the RPA on formation and cohesion (on r2SCAN's orbitals) gives rhombohedral F₃O₆P₃ (#160) a cohesive energy E_coh from ACFDT-RPA of 4.48 eV per atom and an ACFDT-RPA formation energy of -2.24 eV per atom.

r2SCAN gives orthorhombic FeMn₂O₃ (#72) a mass density of 4.57 g cm⁻³, a decomposition energy (negative if stable) of 138 meV atom⁻¹ and a cohesive energy of 4.92 eV per atom.

r2SCAN+U+rVV10 predicts that monoclinic Ni₂O₅PdSn (#4) has a computed energy band gap of 0.28 eV.

r2SCAN+D4 gives Cd2ZnBiSb (R3m) a ΔE_f of 0.03 eV per atom.

r2SCAN predicts that wurtzite BeTe (112̄0) (#186) has a γ_surf of 0.40 J/m².

r2SCAN+U predicts that cubic Li₃Mg₂Mo₃O₈ (#199) has a maximum on-site magnetic moment of 1.63 Bohr magnetons, a saturation magnetisation μ_0M_s of 0.00 T and an energy of the lowest non-ferromagnetic order relative to the ferromagnetic state of -202 meV per magnetic atom.

r2SCAN predicts that orthorhombic BaLaNbO₅ (#19) has a ΔE_f of -3.33 eV per atom.

r2SCAN gives tetragonal BeCo₂ (105) (#139) a work function Φ of 4.63 eV.

PBE0 predicts that NiTeO4 (P21/c) has an average volume per atom of 10.9 Å³ per atom.

r2SCAN gives the (111) surface of Cs4(CN)Br3 (Aem2) a γ_surf of 0.15 J/m².

Experiment gives FNbO2 (alloy, Pm-3m) a band gap of 3.29 eV (UV-vis diffuse reflectance). DD-RSH-CAM with spin-orbit coupling predicts that tetragonal FNbO₂ (#99) has a computed energy band gap of 6.22 eV.

r2SCAN gives SrTiInSi2 (P21/m) an average volume per atom of 21.6 Å³ per atom.

r2SCAN+U predicts that monoclinic Ba₂F₇Mn (#15) (remark: the magnetic order is undecided) has a total magnetic moment per atom of 0.40 μB per atom.

r2SCAN gives tetragonal B₂Mg₅ (#140) a ΔE_f of 0.20 eV per atom.

r2SCAN+rVV10 predicts that monoclinic F₃Pb₂ (#11) has a mass density of 9.03 g cm⁻³, a decomposition energy (negative if stable) of 33 meV atom⁻¹, a cohesive energy of 4.07 eV per atom and a Fermi-level density of states of 0.04 per eV per atom.

HSE06 predicts that orthorhombic BaNS₄V₃ (#59) has a computed minimum direct band gap of 1.12 eV and a mass density of 4.21 g cm⁻³.

r2SCAN+U gives monoclinic CrIn₂O₃ (#12) a mass density of 4.67 g cm⁻³ and a decomposition energy (negative if stable) of 249 meV atom⁻¹.

r2SCAN predicts that trigonal As₆CuMg₈ (#157) has a −ΔE_rxn for N₂ uptake of 1.11 eV per molecule and a first-step gravimetric N₂ capacity of 4.7 %.

r2SCAN predicts that BaZr4Si2 (Cmcm) (remark: the magnetic order is undecided) has a total magnetic moment per atom of 0.06 μB per atom.

r2SCAN+rVV10 predicts that trigonal IrRuSe₆Ta (#163) has a ΔE_f of -0.45 eV per atom.

r2SCAN predicts that Sr2Ag2O3 (Pmmn) has a ΔE_f of -1.65 eV per atom.

r2SCAN predicts that hexagonal Ni₆SnZn (#187) has a mass density of 9.38 g cm⁻³, a decomposition energy (negative if stable) of 33 meV atom⁻¹ and a Fermi-level density of states of 0.68 per eV per atom.

AFQMC on the volume (with the RPA's size correction) predicts that cubic BaNbO₆SrY (#216) has a B_AFQMC of 146 GPa, an equilibrium volume V_0 from auxiliary-field QMC of 14.72 Å³ per atom and an AFQMC volume correction of -0.8 %.

r2SCAN gives the (112) surface of K3BAs2 (P42/mnm) a γ_surf of 0.23 J/m².